* tetragonal HfTi6N7 [I4/mmm, tetragonal]: r2SCAN calculated band gap 0.00 eV
* monoclinic TlInN2 [Cm, monoclinic], [001]–[010] shear strain: +4.5%: r2SCAN calculated band gap 0.00 eV
* tetragonal BaO [P4/nmm, tetragonal]: HSE06 calculated band gap 4.92 eV [experimental value: BaO (rocksalt, Fm-3m): band gap 4.0 eV]
* tetragonal Ca6PBiCl6 [P4/mmm, tetragonal]: HSE06@PBE calculated band gap 2.73 eV
* rhombohedral Pt3SSe5 [R3, rhombohedral], +3% isotropic strain within the (0001) plane: PBE+D3(BJ) calculated band gap 0.00 eV
* rhombohedral LaSbSc2O6 [R32, rhombohedral], at p = 16 GPa: GW (G0W0 from PBE) calculated band gap 1.62 eV
* monoclinic LaYN2 [C2/m, monoclinic]: WC calculated band gap 0.00 eV
* hexagonal ScGaO3 [P6_3/mmc, hexagonal], +2.4% equibiaxial strain in (11-20), other strain components zero: LAK calculated band gap 3.46 eV
* orthorhombic In3GaAs4 [Amm2, orthorhombic], at p = 4 GPa: PBE+D3(BJ) calculated band gap 0.00 eV [experimental value: In3GaAs4 (alloy, F-43m) at ambient pressure: band gap 0.57 eV (13 K, photoluminescence)]
* NbZrS2Te2, sheet, -1.2% biaxial strain in its plane: r2SCAN+rVV10 calculated band gap 0.00 eV
* nitratine (NaNO3) [R-3c, rhombohedral]: HSE06@PBE calculated band gap 5.21 eV
* cubic K2TaNbO6 [Fm-3m, cubic]: GW (G0W0 from PBE) calculated band gap 2.74 eV [experimental value: KTa0.5Nb0.5O3 (alloy): band gap 3.6 eV]
* hexagonal Mn2CO [P-6m2, hexagonal]: MS2 calculated band gap 0.00 eV
* CdZnSe2 [P3m1]: PBE0@PBE calculated band gap 2.34 eV [experimental value: CdZnSe2 (alloy, F-43m): band gap 2.1 eV (experimental value quoted from Adachi's 2009 compilation)]
* orthorhombic HfGeTi2O8 [Pmm2, orthorhombic], [010]–[001] shear strain: +1.5%: r2SCAN0 calculated band gap 4.99 eV
* ZnSiN2 [R3m], -2% biaxial strain in the (0001) plane: HSE06@PBE calculated band gap 2.19 eV
* hexagonal BaVSe3 [P6_3/mmc, hexagonal], -1% isotropic strain within the (0001) plane: PBE calculated band gap 0.00 eV
* hexagonal WS2 [P6_3/mmc, hexagonal], +4.5% equibiaxial strain in (0001), other strain components zero: HSE06@PBE (remark: doubtful: the step to a band edge, which was taken from another method's bands, may not hold here) calculated band gap 0.95 eV [experimental value: unstrained WS2 (P63/mmc): band gap 1.35 eV (indirect, bulk)]
* orthorhombic Cd2Hg2Cl3I5 [Pmm2, orthorhombic]: LDA calculated band gap 1.04 eV
* Cs4LiAgV2O8 [Cm], +3% uniaxial strain along [100], other dimensions held: AM05 calculated band gap 3.15 eV
* zinc-blende InP, +2.4% uniaxial deformation along [001]: PBE0 calculated band gap 1.90 eV [experimental value: unstrained InP (zincblende, F-43m): band gap 1.34 eV (300 K, direct)]
* tetragonal Sn4SeTe3 [P4/mmm, tetragonal], -4.5% isotropic strain within the (001) plane: HSE06 (remark: doubtful: the step to a band edge, which was taken from another method's bands, may not hold here) calculated band gap 0.00 eV
* H4NF [P63mc]: PBE0 calculated band gap 8.65 eV
* ScInNb2S4Se4, two-dimensional structure, under an in-plane biaxial strain of +2%: PBEsol calculated band gap 0.00 eV